First-principles data

crystal  symmetry  system  theory  remark  result  measured
C8H6CrO4  P-1  -  evGW0@r2SCAN  -  calculated minimum vertical band gap 5.021 eV  -
potassium barium bismuth oxide (KBa2BiO5)  Immm  -  MACE-MPA-0 (machine-learned potential)  without LO-TO splitting  highest phonon wavenumber at q = 0 (without LO–TO splitting) 545 cm⁻¹  -
D022 trinickel aluminide  -  -  HSE03  -  density of states N(E) averaged over approximately EF ± 0.2 eV 0.575 states/eV per atom; average Fermi velocity 3.641 10⁵ m/s; G_Hill 68.42 GPa; Hill-averaged Young's modulus 183.4 GPa; structural energy difference relative to the Pm-3m form 115.8 meV per atom; Poisson's ratio (Hill) 0.340  Ni3Al (L1_2, Pm-3m): shear modulus = 77.8 GPa; Ni3Al (cubic L12, Pm-3m): Young's modulus = 203.1 GPa (ceramic, 300 K), Poisson's ratio = 0.305 (ceramic, 300 K)
1T-hafnium ditelluride  P-3m1  (0001)-plane biaxial strain: -1.2%  DFT-LDA  -  average volume per atom 27 Å³/atom  -
ruthenium germanide (Ru3Ge)  Pm-3m  -  MS2  doubtful  ΔHf 0.2 eV per atom  -
HfTiCSi  Pm  +3% biaxial strain in the (100) plane, other dimensions held  DFT (PBEsol)  -  density of states N(E) averaged over approximately EF ± 0.2 eV 0.413 states/eV per atom; total energy per atom referenced to zero strain 27.53 meV per atom; mean in-plane normal stress in the tension-positive convention 9.961 GPa  -
Mn-Pt-Fe compound MnPtFe4  Cmmm  -  DFT (PBEsol)  -  softest optical mode frequency at q = 0 (negative if unstable) 86.64 cm⁻¹  -
Pd-Fe-Co compound PdFeCo6  Cmmm  -  r2SCAN meta-GGA  -  ΔHf 0.0 eV per atom  -
calcium ruthenium oxide (Ca3RuO6)  C2/m  -  r2SCAN meta-GGA  -  mass density 4.066 g/cm³; mean distance to the closest neighbouring atom 2.038 Å; unit cell dimension a 9.622 Å; cell parameter along the b axis 5.695 Å; c lattice constant 5.682 Å; lattice angle β of the conventional cell 123.7 degrees  -
Sc-Pt-Cu-Sn compound ScPtCuSn  F-43m  -  r2SCAN meta-GGA  -  K0 138 GPa  -
C8H4Cl2O2  C2/c  -  DFT-LDA  -  average volume per atom 11 Å³/atom  -
Hf-Zr-Zn compound HfZr4Zn  P4/mmm  -  rMS-RPBEl  -  average volume per atom 22 Å³/atom  -
Ba4Sr6CoPd  Pmmm  -  MACE-MPA-0 (machine-learned potential)  -  G_Hill 7.36 GPa; Hill-averaged Young's modulus 18.83 GPa; Poisson's ratio (Hill) 0.280; speed of sound (longitudinal, polycrystalline) 2.623 km s⁻¹; isotropic aggregate VS 1.451 km s⁻¹; Debye temperature from elastic wave velocities 131.4 K  -
Pb2ZrTiO6 (PZT 50/50)  Pmm2  (001)-plane biaxial strain: -1.5%  DFT (PBEsol)  -  softest optical mode frequency at q = 0 (negative if unstable) 49.26 cm⁻¹; average high-frequency dielectric constant 6.451; long-wavelength refractive index n∞ averaged over polarisation directions 2.540  PbZr0.5Ti0.5O3 (alloy, P4mm): refractive index = 2.54 (film, ellipsometry at 633 nm); PbZr0.5Ti0.5O3 (perovskite, P4mm): electronic permittivity = 5.64 (film, spectroscopic ellipsometry)
NbW2Ge2Si4  Fmm2  -  WC+SOC  -  density of states N(E) averaged over approximately EF ± 0.2 eV 0.288 states/eV per atom  -
magnesium cadmium zinc oxide (MgCdZn4O6)  P3  (0001)-plane biaxial strain: +3%  HSE06 hybrid DFT  -  calculated Eg 2.6 eV  -
Pt-Zn-In compound Pt2ZnIn2  P-3m1  pressure: 8 GPa  vdW-DF3-opt2  -  density of states N(E) averaged over approximately EF ± 0.2 eV 0.277 states/eV per atom  -
Ta7Co  Pm-3  -0.75% biaxial strain in the (001) plane  r2SCAN meta-GGA  -  mass density 16.02 g/cm³; mean distance to the closest neighbouring atom 2.626 Å; minimum first-shell distance around Co 2.865 Å; largest Co–ligand distance in the first coordination shell 2.896 Å; out-of-plane strain normal to (001) 0.639 %  -
Pd-Pt-Ni compound PdPt2Ni8  C2/m  -  EAM (force field)  without LO-TO splitting  highest phonon wavenumber at q = 0 (without LO–TO splitting) 276 cm⁻¹  -
AgGaSe2 (silver gallium selenide)  Ibam  -  r2SCAN+D4  -  calculated minimum vertical band gap 1.898 eV  AgGaSe2 (chalcopyrite, I-42d): band gap = 1.8 eV (298 K, direct)
SrMnSb2  P4/nmm  +1.5% biaxial strain in the (001) plane, other dimensions held  TPSS  -  net magnetization 0.0 μB/atom  -
BaNb2O6 (barium metaniobate)  Pmma  -  DFT (PBEsol)  -  ΔHf -2.9 eV per atom  -
Mg2Hg2Se3S  Pm  -  r2SCAN meta-GGA  -  optical transition energy (median) 5.029 eV  -
MgS  F-43m  -  DFT (PBEsol)  -  average volume per atom 23 Å³/atom  MgS (Fm-3m): volume = 17.61 Å³/atom (diffraction)
Ta-Pd compound TaPd  R-3m  -  r2SCAN meta-GGA  -  mass density 14.62 g/cm³; mean distance to the closest neighbouring atom 2.846 Å; unit cell dimension a 2.849 Å; c lattice constant 13.93 Å; shortest distance between palladium and a neighbouring atom 2.846 Å  -
Y-Ni compound Y8Ni  P-62m  -  WC  -  density of states N(E) averaged over approximately EF ± 0.2 eV 1.275 states/eV per atom  -
Mg-La-Y-Al compound MgLaYAl  P-43m  -  WC  -  density of states N(E) averaged over approximately EF ± 0.4 eV 0.804 states/eV per atom  -
yttrium zinc nitride (Y3ZnN)  P4/mmm  -  SevenNet-0 (machine-learned potential)  -  ΔHf -0.8 eV per atom  -
Pb3ZrTiRuO9  Amm2  -  r2SCAN meta-GGA  -  mass density 8.454 g/cm³; mean distance to the closest neighbouring atom 2.057 Å; unit cell dimension a 4.023 Å; cell parameter along the b axis 5.687 Å; c lattice constant 17.27 Å; average first-shell bond length around the Pb site 2.853 Å  -
tetradymite-type Sb2SeTe2  -  (11-20)-plane biaxial strain: -2%  PET-OMAD-S+D3(BJ) (machine-learned potential)  -  average volume per atom 27 Å³/atom  unstrained Sb2SeTe2 (R-3m): volume = 30.32 Å³/atom (302 K, diffraction)
Cs2UO2Cl4  C2/m  +1.5% biaxial strain in the (010) plane  r2SCAN meta-GGA  -  calculated minimum vertical band gap 2.614 eV  -
Zn-Ga compound ZnGa3  P4/mmm  +1.5% uniaxial deformation along [110]  MACE-MPA-0 (machine-learned potential)  doubtful: it relaxed to a cell whose proportions differ from the given one's by over 8%  average volume per atom 18 Å³/atom  -